{"formula": "Sn4S5Se3", "sg": "R3m", "xc": "LDA", "V/N [Å^3/atom]": 23.6}
{"formula": "ZnSO4", "sg": "F-43m", "case": "at 6 GPa", "xc": "SevenNet-l3i5 (machine-learned potential)", "V/N [Å^3/atom]": 18.8, "lab value": "ZnSO4 (Pnma) at ambient pressure: volume 11.55 Å³/atom (diffraction)"}
{"formula": "indium monosulfide (InS)", "sg": "#62", "xc": "PBEsol", "V/N [Å^3/atom]": 22.8, "lab value": "volume 23.28 Å³/atom (diffraction)"}
{"formula": "Ti2NiSi6", "sg": "I4/mmm", "xc": "PET-OMat-S (machine-learned potential)", "V/N [Å^3/atom]": 15.3}
{"formula": "V2TaNbO8", "sg": "Immm", "case": "+0.8% uniaxial strain along [001]", "xc": "PBE", "V/N [Å^3/atom]": 11.3}
{"formula": "Ni2In3", "sg": "#164", "case": "at 9 gigapascals", "xc": "PBEsol", "V/N [Å^3/atom]": 16.2, "lab value": "Ni2In3 (P-3m1) at ambient pressure: volume 17.65 Å³/atom (diffraction)"}
{"formula": "Co2OF2", "sg": "I4/mmm", "xc": "PBE+U", "V/N [Å^3/atom]": 19.1}
{"formula": "Cd4SnSiO8", "sg": "#82", "case": "uniaxially strained by +0.75% along [001]", "xc": "PBEsol", "V/N [Å^3/atom]": 14.5}
{"formula": "wurtzite lithium chloride", "case": "uniaxially strained by +0.8% along [0001]", "xc": "PET-OMat-S (machine-learned potential)", "V/N [Å^3/atom]": 21.0, "lab value": "unstrained LiCl (Fm-3m): volume 17.00 Å³/atom (diffraction)"}
{"formula": "cubic indium arsenide", "sg": "#216", "case": "biaxial ε∥ = +2%, (001) plane", "xc": "GFN1-xTB (tight binding)", "V/N [Å^3/atom]": 28.4, "lab value": "unstrained InAs (F-43m): volume 27.79 Å³/atom (diffraction)"}
{"formula": "ZrSiC2", "sg": "#186", "xc": "SevenNet-0 (machine-learned potential)", "V/N [Å^3/atom]": 13.2}
{"formula": "layered perovskite Sr2MoO4", "case": "at 8 gigapascals", "xc": "PET-OMAD-S (machine-learned potential)", "V/N [Å^3/atom]": 13.1}
{"formula": "ordered Sn0.25Si0.25Ge0.5", "sg": "#160", "xc": "PBE", "V/N [Å^3/atom]": 26.0}
{"formula": "Cd2Zn6S7Se", "sg": "#156", "case": "biaxial ε∥ = -0.8%, (0001) plane", "xc": "Stillinger-Weber (force field)", "V/N [Å^3/atom]": 21.1}
{"formula": "ilmenite-type manganese metastannate", "sg": "#148", "xc": "r2SCAN", "V/N [Å^3/atom]": 12.1, "lab value": "volume 12.02 Å³/atom (diffraction)"}
{"formula": "cubic lead hafnate", "case": "starting from the Pm-3m structure", "xc": "MACE-MPA-0 (machine-learned potential)", "V/N [Å^3/atom]": 14.4, "lab value": "PbHfO3 (Pbam): volume 14.12 Å³/atom (diffraction)"}
{"formula": "wurtzite cadmium telluride", "case": "biaxial ε∥ = +0.8%, (0001) plane", "xc": "WC", "V/N [Å^3/atom]": 34.8, "lab value": "unstrained CdTe (F-43m): volume 34.01 Å³/atom (diffraction)"}
{"formula": "SnGeO4", "sg": "P21/c", "case": "+1.6% biaxial strain in the (001) plane", "xc": "PBEsol", "V/N [Å^3/atom]": 10.1}
{"formula": "Zn6SeS2Te3", "sg": "P31m", "xc": "PBEsol", "V/N [Å^3/atom]": 24.0}
{"formula": "zirconium silicate (ZrSiO4)", "sg": "#65", "xc": "PBE", "V/N [Å^3/atom]": 10.5, "lab value": "ZrSiO4 (I41/amd): volume 10.97 Å³/atom (diffraction)"}
{"formula": "alpha-germanium", "xc": "r2SCAN", "V/N [Å^3/atom]": 22.8, "lab value": "volume 22.63 Å³/atom (diffraction)"}
{"formula": "In2GaAlSb4", "sg": "Cm", "xc": "PET-OMat-S (machine-learned potential)", "V/N [Å^3/atom]": 33.2}
{"formula": "Hf3Pt", "sg": "P63/mmc", "case": "at 10 GPa", "xc": "PBE", "V/N [Å^3/atom]": 18.7}
{"formula": "Sn3PbTe4", "sg": "#221", "xc": "PBE", "V/N [Å^3/atom]": 33.6}
{"formula": "ordered Cd0.5Hg0.5Br2", "sg": "#115", "xc": "LDA", "V/N [Å^3/atom]": 30.2}
{"formula": "In2O3", "sg": "R3m", "xc": "r2SCAN", "V/N [Å^3/atom]": 13.4, "lab value": "In2O3 (R-3c): volume 12.61 Å³/atom (diffraction)"}
{"formula": "BaSrHfTiO6", "sg": "Pmm2", "xc": "PBE", "V/N [Å^3/atom]": 13.7}
{"formula": "CoVO4", "sg": "#65", "xc": "MACE-MPA-0 (machine-learned potential)", "V/N [Å^3/atom]": 10.3}
{"formula": "NbW4MoC6", "sg": "#187", "xc": "PBE", "V/N [Å^3/atom]": 10.7}
{"formula": "W5Mo2", "sg": "C2/m", "case": "-1.6% biaxial strain in the (010) plane", "xc": "EAM (force field)", "V/N [Å^3/atom]": 15.6}
{"formula": "Au", "sg": "Fm-3m", "xc": "PBEsol", "V/N [Å^3/atom]": 17.3, "lab value": "volume 16.88 Å³/atom (293 K, diffraction)"}
{"formula": "SnMoS4", "sg": "#187", "xc": "PBE+D3(BJ)", "V/N [Å^3/atom]": 19.4}